{"formula": "MgMo2O2(PO4)2", "sg": "P1", "xc": "HSE06", "theoretical Eg [eV]": 1.61}
{"formula": "phosphorus triiodide (PI3)", "sg": "#173", "xc": "HSE06", "theoretical Eg [eV]": 2.74}
{"formula": "Na2Co3Cl8", "sg": "R-3m", "xc": "HSE06", "theoretical Eg [eV]": 4.32}
{"formula": "Ba2AmB6O12", "sg": "#148", "xc": "HSE06", "theoretical Eg [eV]": 1.39}
{"formula": "CuSO4·3H2O", "sg": "Cc", "xc": "r²SCAN+rVV10", "theoretical Eg [eV]": 1.52}
{"formula": "beta-Zr2N2S", "lab value": "Zr2N2S (P63/mmc): optical gap 2.9 eV (film, nanostructure, 99 nm, ellipsometry)", "xc": "HSE06", "theoretical Eg [eV]": 1.43}
{"formula": "C5H9NO6S", "sg": "#2", "xc": "HSE06", "theoretical Eg [eV]": 4.45}
{"formula": "NbRh2Pd2", "sg": "#63", "xc": "r2SCAN", "theoretical Eg [eV]": 0.00}